compound & space group & system & experiment & method & remark & result \\
\hline
Bi3Sb2Se2 & C2/m & - & - & PET-OMAD-S (machine-learned potential) & - & ΔH$_f$ -0.11 eV per atom \\
tetragonal Hf$_3$NbFe$_4$ & P4/mmm, #123 & - & - & HSE & - & calculated bandgap energy 0.00 eV \\
PuS & P63/mmc & started as NiAs type & PuS (Fm-3m): formation enthalpy = -105 kcal/mol (298 K) & LDA & doubtful: it includes the strain energy of another functional's geometry & ΔH$_f$ -1.69 eV per atom \\
hexagonal Fe$_3$N & P$\bar{6}$m2, #187 & - & Fe3N (P6322): ordered moment = 2.2 μB (powder, for Fe, 4.2 K, time-of-flight neutron diffraction); Fe3N (ε, P6322): shear modulus = 78 GPa, Young's modulus = 203 GPa & GGA-PBEsol & - & D(E) averaged from about 0.2 eV below to about 0.2 eV above E$_F$ 1.217 states/eV per atom; average electron speed at the Fermi level 2.075 10⁵ m/s; spin polarization near E$_F$ 37.19 %; max. atomic spin moment m$_s$ 2.082 μ_B; VRH shear modulus G 122.0 GPa; isotropic Young's modulus in the Voigt–Reuss–Hill (VRH) scheme 313.9 GPa \\
monoclinic C$_{10}$H$_4$Br$_2$N$_4$S$_4$ & P2$_1$/c, #14 & - & - & rVV10 & - & conduction-band effective mass 1.64 m₀ \\
L10 NiFe & - & - & - & PBEsol+DMFT & - & maximum long-time d-shell magnetic moment in the paramagnetic phase 2.075 μ_B; maximum equal-time d-shell moment 2.498 μ_B \\
orthorhombic ZrTaMo$_4$ & Cmmm, #65 & +2.4% shear strain between [010] and [001] & - & WC & - & D(E) averaged from about 0.2 eV below to about 0.2 eV above E$_F$ 0.542 states/eV per atom \\
tetragonal Sr$_2$AgCuS$_2$F$_2$ & P$\bar{4}$m2, #115 & - & - & GW (G0W0 from PBE) & - & calculated bandgap energy 2.18 eV \\
tetragonal LaAsSb & P4/nmm, #129 & - & - & TM & doubtful & D(E) averaged from about 0.2 eV below to about 0.2 eV above E$_F$ 0.697 states/eV per atom \\
monoclinic Pb$_2$SiGe$_2$ & Cm, #8 & - & - & MVS & doubtful: the k-mesh, or the interpolation on it, may be too coarse & D(E) averaged from about 0.2 eV below to about 0.2 eV above E$_F$ 0.142 states/eV per atom \\
Pb3Au2Zn2P4 & P-3m1 & - & - & AM05 & - & D(E) averaged from about 0.4 eV below to about 0.4 eV above E$_F$ 0.205 states/eV per atom \\
FeSi2 & Cmce & - & Young's modulus = 205 GPa, Debye temperature = 630 K (0 K, calorimetric, heat capacity) & MACE-MPA-0 (machine-learned potential) & - & VRH shear modulus G 104.6 GPa; isotropic Young's modulus in the Voigt–Reuss–Hill (VRH) scheme 256.8 GPa; Hill-averaged Poisson ratio 0.228; aggregate compressional wave velocity V$_P$ 7.758 km s⁻¹; transverse sound velocity v$_t$ of the polycrystalline aggregate 4.606 km s⁻¹; elastic Debye temperature θ$_D$ 652.9 K \\
monoclinic In$_2$Si$_2$S$_5$O & Cm, #8 & - & - & HSE & - & calculated bandgap energy 2.01 eV \\
monoclinic MnHgF$_2$ & C2/m, #12 & - & - & HSE & - & calculated bandgap energy 0.68 eV \\
CuNbO3 & C2/m & +4.5% uniaxial strain along [100] & unstrained CuNbO3 (C2/m): volume = 13.54 Å³/atom (diffraction) & SevenNet-0 (machine-learned potential) & - & atomic volume 14.9 Å³/atom \\
tetragonal Zr$_2$RuPt$_3$Si$_4$ & P$\bar{4}$m2, #115 & at 10 GPa & - & r²SCAN & - & unit cell dimension a 3.855 Å; lattice constant c 10.29 Å; ρ 10.65 g/cc; average distance from each atom to its closest neighbor 2.460 Å; distance from zirconium to the closest atom in its first coordination shell 2.876 Å; longest center-to-vertex distance in the Zr coordination polyhedron 3.066 Å \\
monoclinic Cu$_2$SiSeS$_2$ & Cc, #9 & - & - & GGA-PBEsol & - & conduction-band effective mass 0.16 m₀ \\
Pb4S3Te & C2/m & +1.5% uniaxial strain along [100] & - & r²SCAN & - & conduction-band effective mass 0.17 m₀ \\
MgHgZn3S5 & Imm2 & - & - & GGA-PBEsol & - & hole conductivity effective mass (directional harmonic mean) 0.446 m₀ \\
monoclinic AgCdSbS$_4$ & C2, #5 & C2 order & - & r²SCAN & - & atomic volume 25.7 Å³/atom \\
Y3CoTe & P21/m & +4.5% shear strain between [010] and [100] & - & HSE & doubtful: the cells may differ in a second way, such as a distortion that only some of them made, so their differences needn't come from the stated change & D(E) averaged from about 0.2 eV below to about 0.2 eV above E$_F$ 0.371 states/eV per atom; E$_{strained}$ − E$_{unstrained}$ 0.554 meV per atom; shear stress 0.980 GPa \\
tetragonal Li$_2$BaSiO$_4$ & I$\bar{4}$2m, #121 & - & - & B3PW91 & - & calculated min. direct gap 6.820 eV; median energy of optical transitions 13.04 eV \\
NaHfPO5 & C2/c & - & - & SevenNet-0+D3(BJ) (machine-learned potential) & - & lowest optical-branch frequency at the BZ center (negative for an imaginary mode) 40.41 1/cm \\
monoclinic LiSeAsS & Cm, #8 & - & - & PET-OMat-S (machine-learned potential) & - & atomic volume 21.0 Å³/atom \\